Computed values

Heusler Pd₂SnYb
functional: r²SCAN
remark: the magnetic order is undecided
maximum local moment m_max: 0.41 μ_B
μ0M: 0.06 T
Fermi-level spin polarization magnitude: 72 %
FM stabilisation energy against the most favourable competing order: 2 meV per magnetic atom
expt.: ordered moment = 1.4 μB (for Yb, 0.03 K, powder neutron diffraction)

CsSb₆Te₆Ti₉ [#162]
functional: r2SCAN+rVV10
remark: the magnetic order is undecided
maximum local moment m_max: 0.44 μ_B
μ0M: 0.04 T
Fermi-level spin polarization magnitude: 45 %
FM stabilisation energy against the most favourable competing order: -10 meV per magnetic atom

S₃Se₁₁V₆W [#146]
functional: r2SCAN+D4
remark: the magnetic order is undecided
maximum local moment m_max: 0.96 μ_B
μ0M: 0.00 T
FM stabilisation energy against the most favourable competing order: -1 meV per magnetic atom

GdHHf₇O₁₅ [#1]
functional: r²SCAN
remark: the magnetic order is undecided
maximum local moment m_max: 6.82 μ_B
μ0M: 0.29 T
FM stabilisation energy against the most favourable competing order: 0.0 meV per magnetic atom

As₃MnO₂₀V₄ [#81]
functional: r2SCAN+rVV10
maximum local moment m_max: 1.31 μ_B
μ0M: 0.00 T
FM stabilisation energy against the most favourable competing order: -7 meV per magnetic atom

rock-salt MnTe [Fm-3m]
functional: r2SCAN+rVV10
maximum local moment m_max: 4.39 μ_B
μ0M: 0.00 T
FM stabilisation energy against the most favourable competing order: -84 meV per magnetic atom
expt.: MnTe (P63/mmc): ordered moment = 4.35 μB (single crystal, for Mn, single-crystal neutron diffraction at 90 K)

As₄Sc₃Ti [#166]
functional: r²SCAN
remark: the magnetic order is undecided
maximum local moment m_max: 0.27 μ_B
μ0M: 0.00 T
Fermi-level spin polarization magnitude: 0.00 %
FM stabilisation energy against the most favourable competing order: -1 meV per magnetic atom

GdO [P-3m1]
functional: r2SCAN+rVV10
remark: the magnetic order is undecided
maximum local moment m_max: 7.55 μ_B
μ0M: 0.00 T
Fermi-level spin polarization magnitude: 0.00 %
FM stabilisation energy against the most favourable competing order: -3 meV per magnetic atom

BiITe₃V₂ [#156]
functional: r2SCAN+D4
maximum local moment m_max: 2.60 μ_B
μ0M: 0.00 T
FM stabilisation energy against the most favourable competing order: -89 meV per magnetic atom

MgNbO₃ [#161]
functional: r²SCAN
maximum local moment m_max: 0.50 μ_B
μ0M: 0.21 T
Fermi-level spin polarization magnitude: 100 %
FM stabilisation energy against the most favourable competing order: 47 meV per magnetic atom

As₄CoFe₄H [#87]
functional: r²SCAN
maximum local moment m_max: 2.38 μ_B
μ0M: 0.00 T
Fermi-level spin polarization magnitude: 0.00 %
FM stabilisation energy against the most favourable competing order: -37 meV per magnetic atom

CoNi₂OsPt₄Rh₂ [#99]
functional: r²SCAN
remark: the magnetic order is undecided
maximum local moment m_max: 2.23 μ_B
μ0M: 0.00 T
Fermi-level spin polarization magnitude: 0.00 %
FM stabilisation energy against the most favourable competing order: -2.1 meV per magnetic atom

Co₂OsSc₁₂Si₂Sn [#71]
functional: r²SCAN
remark: the magnetic order is undecided
maximum local moment m_max: 0.67 μ_B
μ0M: 0.00 T
Fermi-level spin polarization magnitude: 57 %
FM stabilisation energy against the most favourable competing order: 0.0 meV per magnetic atom

Ni₇Te [#87]
functional: r²SCAN
maximum local moment m_max: 0.83 μ_B
μ0M: 0.48 T
Fermi-level spin polarization magnitude: 60 %
FM stabilisation energy against the most favourable competing order: 13 meV per magnetic atom

Fe₂GaMnO₆ [#2]
functional: r2SCAN+U
maximum local moment m_max: 3.88 μ_B
μ0M: 0.00 T
FM stabilisation energy against the most favourable competing order: -152 meV per magnetic atom

Ti2MoTc2Co [P-3m1]
functional: r²SCAN
maximum local moment m_max: 1.46 μ_B
μ0M: 0.15 T
Fermi-level spin polarization magnitude: 51 %
FM stabilisation energy against the most favourable competing order: 7 meV per magnetic atom

Pb₁₅RhS₃₂ [#5]
functional: HSE06
remark: the magnetic order is undecided
maximum local moment m_max: 0.21 μ_B
μ0M: 0.01 T

O₄SiV₂ [#227]
functional: r²SCAN
maximum local moment m_max: 2.05 μ_B
μ0M: 0.00 T
FM stabilisation energy against the most favourable competing order: -448 meV per magnetic atom

Fe5Co4 [I4/mmm]
functional: r²SCAN
maximum local moment m_max: 3.09 μ_B
μ0M: 2.48 T
Fermi-level spin polarization magnitude: 20 %
FM stabilisation energy against the most favourable competing order: 101 meV per magnetic atom

MnGa3Nb11WO36 [P1]
functional: r²SCAN
remark: the magnetic order is undecided
maximum local moment m_max: 4.06 μ_B

Cu₂KO₁₂Rh₆ [#12]
functional: r²SCAN
remark: the magnetic order is undecided
maximum local moment m_max: 0.48 μ_B
μ0M: 0.13 T
Fermi-level spin polarization magnitude: 90 %
FM stabilisation energy against the most favourable competing order: 0.0 meV per magnetic atom

Mg₃N₁₄Si₄Ta₅ [#156]
functional: r²SCAN
remark: the magnetic order is undecided
maximum local moment m_max: 0.26 μ_B
μ0M: 0.16 T
Fermi-level spin polarization magnitude: 55 %
FM stabilisation energy against the most favourable competing order: 0.0 meV per magnetic atom

B₆Bi₄Hf₁₂Pb₅ [#189]
functional: r²SCAN
remark: the magnetic order is undecided
maximum local moment m_max: 0.07 μ_B
μ0M: 0.01 T
Fermi-level spin polarization magnitude: 14 %

K₃Ni₂O₆Ta [#12]
functional: r2SCAN+U
remark: the magnetic order is undecided
maximum local moment m_max: 1.70 μ_B
μ0M: 0.30 T
FM stabilisation energy against the most favourable competing order: 0.0 meV per magnetic atom

Co₂GaHo [#51]
functional: r²SCAN
remark: 4f moments left out; the magnetic order is undecided
maximum local moment m_max: 1.87 μ_B
μ0M: 0.00 T
Fermi-level spin polarization magnitude: 0.00 %
FM stabilisation energy against the most favourable competing order: -1 meV per magnetic atom

AsNb₇O₃₂V₈ [#1]
functional: HSE06
remark: the magnetic order is undecided
maximum local moment m_max: 1.49 μ_B
μ0M: 0.18 T
FM stabilisation energy against the most favourable competing order: -16 meV per magnetic atom

GaMnO₃ [#12]
functional: r²SCAN
maximum local moment m_max: 3.29 μ_B
μ0M: 0.00 T
FM stabilisation energy against the most favourable competing order: -41 meV per magnetic atom

CoNi3Pt2 [P-3m1]
functional: r²SCAN
maximum local moment m_max: 2.09 μ_B
μ0M: 0.76 T
Fermi-level spin polarization magnitude: 62 %
FM stabilisation energy against the most favourable competing order: 34 meV per magnetic atom

La2NiMnO6 [P21/c]
functional: r2SCAN+U
maximum local moment m_max: 2.73 μ_B
μ0M: 0.50 T
FM stabilisation energy against the most favourable competing order: 30 meV per magnetic atom
expt.: saturation moment per atom = 0.439 μB (polycrystal, 5 K, magnetization up to 5 T); La2NiMnO6 (double perovskite): ordered moment = 3 μB (ceramic, for Mn, neutron diffraction)

NaO₂₈STi₇V₇ [#1]
functional: r2SCAN+U
maximum local moment m_max: 1.59 μ_B
μ0M: 0.00 T
FM stabilisation energy against the most favourable competing order: -2 meV per magnetic atom

In₄MoNi₈Te₈ [#194]
functional: r2SCAN+rVV10
maximum local moment m_max: 0.94 μ_B
μ0M: 0.00 T
Fermi-level spin polarization magnitude: 0.00 %
FM stabilisation energy against the most favourable competing order: -9 meV per magnetic atom

Ga₃Mn [#136]
functional: r²SCAN
maximum local moment m_max: 2.08 μ_B
μ0M: 0.00 T
Fermi-level spin polarization magnitude: 0.00 %
FM stabilisation energy against the most favourable competing order: -39 meV per magnetic atom